Simulation summary

RbLi2BiCl6 (R-3) by vdW-DF-cx → ΔEf -1.79 eV/atom
MoYN3 (P2_1/m) by PET-OMAD-S (machine-learned potential) → volume per atom 15.1 A^3/atom
CdMgTe2 (Cm) by PBEsol → volume per atom 33.8 A^3/atom
In2CuPt9 (P4/mmm) by LDA → DOS within ~0.4 eV of EF 0.842 states/eV per atom
Ga8TeSe3S4 (P1) by HSE06+D3(BJ) → calculated maximum gap around the Fermi energy 2.056 eV, calculated energy of the lowest unoccupied state relative to the highest occupied state 2.056 eV
SrCuInSe3 (P21/m), (010) surface, 6.1 Å film by PBEsol → electron affinity (EA) 3.57 eV
Cd3Mg2Se2Te3 (Imm2), neutral v_Cd center (site 1 of 3), 30-atom cell, chemical potentials of the pure elements by r2SCAN → E_form 3.46 eV
Pt2Mo (Cmcm), W_Mo center, 1 of 12 replaced by PBEsol → energy of substitution 0.03 eV
Mo3Ti2Si4 (010) (P2_1/c), 13.2-Å-thick slab by HSE06 → DOS within ~0.2 eV of EF 0.425 states/eV per atom
Ti3WAl2C2 (P3m1), neutral Al-on-C antisite (next to 6 Ti), 32-atom cell, from the pure elements by PET-OMAD-S (machine-learned potential) → E_form 6.19 eV
Al2In2N3P (Pm), neutral In_P center, 32-atom cell, chemical potentials of the pure elements by r2SCAN → E_form 1.42 eV
Cr2MnZnF8 (C2/m), (100) surface, 6.8 Å film by r2SCAN (remark: not the ground state) → surface formation energy 0.63 J m⁻²
In2PAs (Pmc21) by r2SCAN → electron effective mass m* 0.04 m_e
Cr5Al6 (Immm) by PBEsol (remark: not the ground state) → DOS within ~0.4 eV of EF 0.698 states/eV per atom, spin polarization near EF 18.39 %, max. atomic spin moment ms 2.701 Bohr magnetons
Hf4SeS (P-6m2), P_S center, 1 of 4 replaced by r2SCAN+SOC (remark: doubtful: it includes the strain energy of another functional's geometry) → energy of substitution 0.54 eV
SnSi7Ge8 (Pmm2), neutral v_Si center (site 1 of 5), 32-atom host supercell by rev-vdW-DF2 (remark: doubtful) → total spin moment ms of the cell 0.220 Bohr magnetons, max. atomic spin moment ms 0.039 Bohr magnetons
Mo2V (001) (I4/mmm), 18.4-Å-thick slab by PET-OMat-S (machine-learned potential) → surface formation energy 3.36 J m⁻²
InGa5N5As (Cm) by r2SCAN → unit-cell parameter a 12.56 Å, b lattice parameter 3.359 Å, unit-cell edge length c 8.079 Å
CaPtPdIn (F-43m) by PBEsol → compression modulus 108 GPa
CuGeAsS (R3m), (11-20) surface, 5.7 Å film by PBEsol → DOS within ~0.2 eV of EF 0.363 states/eV per atom
ScPd4CuGa2 (P4/mmm), neutral Cu vacancy, 32-atom cell by PBEsol → DOS within ~0.4 eV of EF 0.508 states/eV per atom
ScVP2O8 (C2/m) by PBEsol+DMFT → largest persistent d-electron local moment in the paramagnet 1.974 Bohr magnetons, maximum instantaneous local moment of a d shell 2.156 Bohr magnetons
CZTSe (C2) by r2SCAN → volume per atom 23.1 A^3/atom; vs expt.: Cu2ZnSnSe4 (I-42m): volume 22.93 Å³/atom (diffraction)
Sr2Rh4AgSn3 (P-4m2), neutral Sn-on-Rh antisite (site 1 of 3), 30-atom cell by r2SCAN → mean outward NN displacement Δr around the defect 0.210 Å, largest displacement magnitude among host-lattice atoms 0.226 Å
Ir6Ti2B (Fm-3m), Sc_Ti center, 1 of 8 replaced by PBEsol → DOS within ~0.4 eV of EF 0.350 states/eV per atom
In2B2As3Sb (Cm), neutral In_Sb center, 48-atom cell, chemical potentials of the pure elements by r2SCAN+SOC (remark: doubtful: it includes the strain energy of another functional's geometry) → E_form -0.53 eV
Al2PtNi5 (I4/mmm) by PET-OMat-S (machine-learned potential) → volume per atom 12.0 A^3/atom
Au2ScMg (P6_3/mmc), neutral v_Au center, 32-atom host supercell by HSE06 → DOS within ~0.4 eV of EF 0.456 states/eV per atom
CaPd2SiP (I4mm), neutral Si vacancy, 25-atom cell, from the pure elements by TM (remark: doubtful: it includes the strain energy of another functional's geometry) → E_form 2.11 eV
AuIr2Si2 (I4/mmm), As_Si center, 1 of 18 replaced by r2SCAN → DOS within ~0.4 eV of EF 0.181 states/eV per atom
K2Na2HgAs2 (R-3m) by HSE03 → calculated bandgap 1.14 eV
PdZrGe (Cmc2_1) by PBEsol+DMFT → calculated bandgap 0.00 eV